DFT results

A S substitutional on F (S_F) (2-fold site) in AgPdF₄ in C2/c (1 out of 16) was studied in r2SCAN meta-GGA, where its ΔE_sub equals 1.17 eV. a (100)-oriented Al₄GaPSb₄ surface in Imm2 (t_film = 4.3 Å) was studied in DFT (PBEsol), where its conduction band minimum below the vacuum level equals 3.81 eV. Ga₂GeS in I4̄2d was studied in r2SCAN meta-GGA, where its cell parameter a equals 5.586 Å and its unit-cell edge length c equals 11.32 Å. AlSiS₃ in P3̄1m was studied in DFT-LDA, where its hole effective mass (harmonic mean over directions) equals 1.077 m₀. A Ga substitutional on Si (Ga_Si) in PbPt₅Si in P4/mmm (1 out of 4) was studied in DFT (PBEsol), where its near-Fermi-level density of states (DOS, window half-width ≈ 0.4 eV) equals 0.312 states/eV per atom. Within r2SCAN+rVV10, a (100)-oriented CaBa₈ surface in I4/mmm (t_film = 19.1 Å) is found to have a work function Φ of 2.42 eV. SrBiF5 in C2/c was studied in SevenNet-l3i5 (machine-learned potential), where its softest optical mode frequency at q = 0 (negative if unstable) equals -29.59 cm^-1. a (101)-oriented La₂SbO₂ surface in I4/mmm (t_film = 11.5 Å) was studied in DFT-LDA (remark: doubtful: it includes the strain energy of another functional's geometry), where its surface formation energy equals 0.81 J/m2. Within HSEsol, a (112̄0) slab of AcNaTe₂ (~9 Å thick ({110} of the parent cubic lattice), outermost Ac replaced by Bi) is found to have a conduction band minimum below the vacuum level of 3.81 eV. Within optB88-vdW, GaPd₉Zr₂ in P4/mmm is found to have a near-Fermi-level density of states (DOS, window half-width ≈ 0.4 eV) of 0.334 states/eV per atom. Within HISS, a Na substitutional on Ag (Na_Ag) in Ag₃AsO₄ in R3c (1 out of 12) is found to have a calculated widest band gap in the vicinity of the Fermi level of 2.388 eV and a calculated ε(lowest unoccupied) − ε(highest occupied) of 2.388 eV. Experimentally, undoped Ag3AsO4 (P-43n) has a band gap of 1.55 eV (powder, diffuse reflectance). A Cd substitutional on In (Cd_In) (site 1 of 2) in In₃PdPt₁₂ in P4/mmm (1 out of 6) was studied in SCAN+rVV10, where its near-Fermi-level density of states (DOS, window half-width ≈ 0.4 eV) equals 0.800 states/eV per atom. Within r2SCAN meta-GGA, a (100) film of Co3Ga (about 7 Å thick, with In for the outermost Ga) is found to have a work function Φ of 4.43 eV. a (100)-oriented Lu₂MgGe₂ surface in P4/mbm (t_film = 14.1 Å) was studied in HSE06 hybrid DFT (remark: doubtful: it includes the strain energy of another functional's geometry), where its surface formation energy equals 1.47 J/m2. a (110)-oriented PtSrAs surface in I4₁md (t_film = 13.6 Å) was studied in HSE06 hybrid DFT, where its work function Φ equals 3.61 eV. A (112̄0) slab of SnAuAs (ca. 8 Å thick, in the ordered crystal's own setting) was studied in DFT (PBEsol), where its work function Φ equals 4.60 eV. InLa₂Ge₂ in P4/mbm was studied in HSE06 hybrid DFT, where its near-Fermi-level density of states (DOS, window half-width ≈ 0.4 eV) equals 0.382 states/eV per atom. In₈SiGe₃O₄ in C2 was studied in r2SCAN meta-GGA, where its volume equals 21.6 Å³/atom. Zr3V2Ag in P4/mmm was studied in WC, where its calculated band gap equals 0.00 eV. Within r2SCAN+D3(BJ)-ATM+SOC, a sheet of Mo4S5Se2Te in Pm (1 layer) is found to have a ΔH_f of -0.82 eV/atom. Within HSE06 hybrid DFT, a (100) slab of Zn₂Ag₂La (~8 Å thick, indexed on the ordered crystal's axes, outermost Ag replaced by Hg) (remark: doubtful) is found to have a near-Fermi-level density of states (DOS, window half-width ≈ 0.2 eV) of 0.482 states/eV per atom. Ga4N2PAs in Cm was studied in DFT (PBEsol), where its near-Fermi-level density of states (DOS, window half-width ≈ 0.2 eV) equals 0.111 states/eV per atom. Within HSE06 hybrid DFT, NiPdCo₃Fe₅ in P4mm (remark: doubtful: it includes the strain energy of another functional's geometry) is found to have a ΔH_f of -0.27 eV/atom. ZrNa₂Ge₂SO₆ in P1 (large pair separation) was studied in HSE06 hybrid DFT (remark: doubtful: the reference from which the result counts may be unsound), where its defect pairing energy (negative when pairing is favourable) equals 0.686 eV.